DFT results

We ran AM05 on LaZnGa2 (R-3m) (on the lattice of LaAuGa2) and found that its electronic DOS in a window of about ±0.2 eV centered on the Fermi energy is 0.388 states/eV per atom and its ⟨v$_{F}$⟩ is 5.567 10⁵ m/s. When rhombohedral perovskite LAO (uniaxially strained by -1.6% along [0001]) is calculated with HISS, the calculated E$_{g}$ (direct) is 6.094 eV. When unstrained LaAlO3 (R-3c) is measured, the band gap is 5.6 eV (single crystal, optical measurement).